With LAK, we obtain for Ni2GeSi in P21/m a DOS near EF (about ±0.2 eV) of 0.272 states/eV per atom.
With LDA, we obtain for InScZnO4 in R3m (in the InGaZnO4 lattice) an average nearest-neighbor distance ⟨dNN⟩ of 1.960 Å and a mean bond length between the Sc site and its 5 nearest neighbours of 1.959 Å.
Calculations on cubic LaInO3 with GGA-PBEsol yield a ΔE relative to R-3c of 268.6 meV/atom.
Calculations on ZrV2N3 in P-3m1 with GGA-PBEsol yield an average volume per atom of 9.5 A^3/atom.
Calculations on alpha-Ti3C2Si with r²SCAN yield a DOS near EF (about ±0.4 eV) of 0.299 states/eV per atom, a Voigt–Reuss–Hill shear modulus of 150.2 GPa, a Young's modulus E in the Hill approximation of 357.6 GPa, an elastic stiffness coefficient c11 of 383.9 GPa, an elastic stiffness coefficient c12 of 89.51 GPa and an elastic stiffness coefficient c13 of 103.6 GPa. In the lab, it shows a shear modulus of 144 GPa (polycrystal, 298 K, resonant ultrasound spectroscopy) and a Young's modulus of 340 GPa (298 K).
Calculations on HFeO2 in Pmn21 (+2.4% biaxial strain in (001), no Poisson relaxation) with SevenNet-l3i5 (machine-learned potential) yield a strain-induced change in total energy of 10.03 meV/atom and an average in-plane stress (σxx + σyy)/2 (tensile > 0) of 7.460 GPa.
With SevenNet-l3i5+D3(BJ) (machine-learned potential), we obtain for zinc-blende AlP in F-43m (+2.4% equibiaxial strain in (110)) a lowest optical phonon frequency at Γ (imaginary shown as negative) of 386.4 cm-1.
With SCAN, we obtain for WSe3 in P6/mmm (external pressure of 8 GPa) an average volume per atom of 28.6 A^3/atom.
Calculations on Ba3Si in P63/mcm with PBE+D3(BJ) yield a bulk modulus K of 8 GPa.
Calculations on Ba2AlTaO6 in P4/mmm (+2% biaxial strain in the (100) plane, other dimensions held) with GGA-PBEsol yield a strain-induced change in total energy of 11.05 meV/atom and an average in-plane stress (σxx + σyy)/2 (tensile > 0) of 6.994 GPa.
Calculations on SnReS4 in P-6m2 with rev-vdW-DF2 yield an a of 3.431 Å, a unit-cell parameter c of 11.84 Å, a calculated density of 5.958 g/cm^3 and an average nearest-neighbor distance ⟨dNN⟩ of 2.506 Å.
Calculations on W3MoSe8 in Imm2 with r²SCAN+rVV10 (remark: doubtful) yield an electron effective mass m* of 0.48 m₀.
Calculations on TiO2 in P6222 with SevenNet-0 (machine-learned potential) yield a ΔHf of -3.05 eV per atom. As measured, TiO2 (rutile, P42/mnm) has a formation enthalpy of -218 kcal/mol (298 K).
Calculations on a 2D sheet of SrHfTe6 (under an in-plane biaxial strain of +2%) with r²SCAN yield a computed band gap of 0.00 eV.
With LDA, we obtain for VFe in Pm-3m a magnetization M of 0.35 μ_B/atom. Measurements on it find a saturation moment per atom of 0.41 μB (saturation magnetisation).
With MACE-MPA-0 (machine-learned potential), we obtain for HfMoCN in P3m1 (-3.6% biaxial strain in (0001), no Poisson relaxation) a strain-induced change in total energy of 60.56 meV/atom and an average in-plane stress (σxx + σyy)/2 (tensile > 0) of -26.77 GPa.